{"formula": "A7 antimony", "case": "biaxially strained by +1.2% in the (0001) plane", "xc": "LDA", "remark": "doubtful: the k-mesh, or the interpolation on it, may be too coarse", "DOS near EF (about ±0.2 eV) [states/eV per atom]": 0.079}
{"formula": "GeSi2N4", "sg": "Pm", "xc": "PBE0@PBE", "computed minimum direct energy gap [eV]": 5.913}
{"formula": "Co3Mn2S2", "sg": "R-3m", "case": "-4.5% biaxial strain in the (0001) plane, other dimensions held", "xc": "PET-OMat-S (machine-learned potential)", "strain energy Es [meV atom⁻¹]": 36.09, "average in-plane normal stress (+ tensile, − compressive) [GPa]": -10.68}
{"formula": "GaAl5N3P3", "sg": "Cm", "case": "biaxially strained by -0.5% in the (001) plane", "xc": "PBEsol", "unit-cell edge length a [Å]": 12.49, "unit-cell parameter b [Å]": 3.461, "unit-cell parameter c [Å]": 8.547, "calculated density [g/cm^3]": 3.193, "average nearest-neighbor distance [Å]": 2.053, "minimum first-shell distance around P [Å]": 2.232}
{"formula": "Ba3Sc2S6", "sg": "I4/mmm", "xc": "PBEsol", "atomic volume [Å³ per atom]": 26.9}
{"formula": "MnFe2Ni9", "sg": "Cmmm", "xc": "PBE", "magnetization M [Bohr magnetons per atom]": 1.21}
{"formula": "NdCoB2", "sg": "Pmn21", "xc": "PBE", "magnetization M [Bohr magnetons per atom]": 0.88}
{"formula": "AlSc2N3", "sg": "Immm", "xc": "PET-OMat-S (machine-learned potential)", "remark": "without LO-TO splitting", "highest optical phonon frequency at Γ [cm^-1]": 613}
{"formula": "VTi3Si8", "sg": "Amm2", "xc": "r2SCAN", "atomic volume [Å³ per atom]": 13.8}
{"formula": "Ba3Mg2CdB3O9F3", "sg": "R3", "xc": "r2SCAN+rVV10", "computed band gap Eg [eV]": 3.88}
{"formula": "ordered Cu2Sn0.5Si0.5O4", "sg": "I-4", "xc": "PBEsol", "atomic volume [Å³ per atom]": 12.1}
{"formula": "ordered LiTa0.5Nb0.5O3", "sg": "C2", "xc": "PBEsol", "remark": "doubtful", "hole eff. mass (directional harmonic avg.) [m_0]": 1.443}
{"formula": "Li2GeWO6", "sg": "P4/m", "xc": "revPBE", "computed minimum direct energy gap [eV]": 1.596}
{"formula": "B2 AuZn", "sg": "Pm-3m", "xc": "r2SCAN", "DOS near EF (about ±0.2 eV) [states/eV per atom]": 0.224, "average Fermi velocity [10⁵ m/s]": 15.51}
{"formula": "L12 TiAl3", "sg": "Pm-3m", "xc": "PET-MAD-S 1.6 (machine-learned potential)", "remark": "without LO-TO splitting", "highest optical phonon frequency at Γ [cm^-1]": 363}
{"formula": "Pd6Si2Ge", "sg": "P-62c", "xc": "PW91", "remark": "doubtful: it includes the strain energy of another functional's geometry", "E − E(P-6 ordering) [meV atom⁻¹]": 5.727}
{"formula": "ZrWMo4N6", "sg": "P3m1", "case": "under uniaxial strain of +1.5% in the [1-100] direction", "xc": "r2SCAN", "average strain perpendicular to the loading direction [%]": -0.357}
{"formula": "WC-type niobium mononitride", "xc": "PW91", "atomic volume [Å³ per atom]": 10.9, "measured": "volume = 10.44 Å³/atom (diffraction)"}
{"formula": "SbSBr (antimony sulfobromide)", "sg": "Pnma", "case": "biaxially strained by +2.4% in the (100) plane", "xc": "PBE+D3(BJ)", "atomic volume [Å³ per atom]": 26.8, "measured": "unstrained SbSBr (Pnma): volume = 26.18 Å³/atom (diffraction)"}
{"formula": "CuPb2Sn2", "sg": "Ccc2", "case": "on the lattice of AuPb2Sn2", "xc": "r2SCAN", "average nearest-neighbor distance [Å]": 2.882, "mean bond length between the Cu site and its 8 nearest neighbours [Å]": 2.896}
{"formula": "hcp Pt", "sg": "P63/mmc", "xc": "PBEsol", "DOS near EF (about ±0.2 eV) [states/eV per atom]": 1.858, "average Fermi velocity [10⁵ m/s]": 3.801}
{"formula": "HfZr3Ti2N6", "sg": "P-3m1", "xc": "SevenNet-l3i5 (machine-learned potential)", "atomic volume [Å³ per atom]": 11.3}
{"formula": "In6P3As2Sb", "sg": "P-4m2", "xc": "GFN1-xTB (tight binding)", "remark": "without LO-TO splitting", "highest optical phonon frequency at Γ [cm^-1]": 338}
{"formula": "YLuO3", "sg": "P-3m1", "xc": "SevenNet-0 (machine-learned potential)", "enthalpy of formation [eV atom⁻¹]": -3.57}
{"formula": "TiNbSiGe", "sg": "Pmm2", "case": "biaxially strained by +1% in the (001) plane", "xc": "PBE", "atomic volume [Å³ per atom]": 16.3}
{"formula": "CoAg", "sg": "Cmmm", "xc": "r2SCAN", "DOS at the Fermi level [states/eV per atom]": 0.605, "average Fermi velocity [10⁵ m/s]": 4.650, "spin polarisation of the electronic states near the Fermi level [%]": -60.21, "largest local spin magnetic moment μ_spin [μB]": 2.091}
{"formula": "willemite-II silicon nitride", "case": "16 GPa", "xc": "SevenNet-0 (machine-learned potential)", "atomic volume [Å³ per atom]": 9.2, "measured": "Si3N4 (P63/m) at ambient pressure: volume = 10.39 Å³/atom (150 K, diffraction)"}
{"formula": "Pb3ZrTi2O9", "sg": "Pm", "case": "under uniaxial strain of -1.6% in the [001] direction", "xc": "PBEsol", "computed minimum direct energy gap [eV]": 2.263}
{"formula": "ordered Zn0.5Hg0.5Cl2", "sg": "P-4m2", "case": "using the CdHgCl4 cell parameters", "xc": "PBE+D3(BJ)", "computed minimum direct energy gap [eV]": 1.805}
{"formula": "wurtzite zinc(II) oxide", "sg": "P6_3mc", "xc": "PET-OMAD-S (machine-learned potential)", "second-order elastic constant C44 [GPa]": 33.55, "measured": "C44 = 42.47 GPa"}
{"formula": "CsRbPt3S4", "sg": "Cmcm", "xc": "PBEsol", "CBM effective mass [m_0]": 1.00}
{"formula": "NaFeO2 (sodium ferrite)", "sg": "C2/m", "case": "biaxially strained by -1% in the (001) plane", "xc": "PBE+U", "magnetization M [Bohr magnetons per atom]": 0.00, "measured": "unstrained NaFeO2 (R-3m): saturation moment per atom = 1.25 μB (in a saturating field, pulsed-field magnetization to 25 T)"}